Simulation summary

According to PBEsol, cubic Laves phase NdIr2 has a total magnetic moment per atom of 0.98 μ_B/atom. In the lab, NdIr2 (Fd-3m) shows a saturation moment per atom of 0.533 μB (MgCu2 type, 0 K). At the r2SCAN level, F2 Li1 Mn3 S4 (P-3m1) (+2% uniaxial strain along [11-20]) shows a total magnetic moment per atom of 1.20 μ_B/atom. At the LDA level, Ga1 I4 Mo1 O1 (C2) shows a total magnetic moment per atom of 0.13 μ_B/atom. At the r2SCAN level, Mn3 Pd2 (P4/mmm) (remark: not the ground state; doubtful: it relaxed to a cell whose proportions differ from the given one's by over 8%) shows a total magnetic moment per atom of 2.59 μ_B/atom. At the HSE06 level, Co1 Na2 O4 Sn1 (P2/m) shows a total magnetic moment per atom of 0.38 μ_B/atom. At the r2SCAN+rVV10 level, F5 Sr1 Ti1 (C2/c) shows a total magnetic moment per atom of 0.14 μ_B/atom. At the BEEF-vdW level, antiperovskite Mn3PtN (Pm-3m) (remark: not the ground state) shows a total magnetic moment per atom of 2.02 μ_B/atom. According to HSE06, iron monoboride (Cmcm) (+1.2% biaxial strain in the (001) plane) (remark: doubtful: the cells may be in different spin or electronic states, so their differences needn't come from the stated change) has a total magnetic moment per atom of 1.42 μ_B/atom. Experiment gives unstrained FeB (Pnma) a saturation moment per atom of 0.549 μB (powder, magnetometry). According to HSE03, orthorhombic copper germanate (+0.5% biaxial strain in the (001) plane) (remark: not the ground state) has a total magnetic moment per atom of 0.20 μ_B/atom. According to r2SCAN+rVV10, nickel germanate (Fd-3m) (+2% biaxial strain in the (001) plane, other dimensions held) has a total magnetic moment per atom of 0.57 μ_B/atom. According to HSE12s, Mn1 Pb1 Se1 Te1 (Pmn2_1) (remark: not the ground state) has a total magnetic moment per atom of 1.25 μ_B/atom. According to r2SCAN, Co2 Ga1 Li1 O4 (I-42m) has a total magnetic moment per atom of 0.00 μ_B/atom.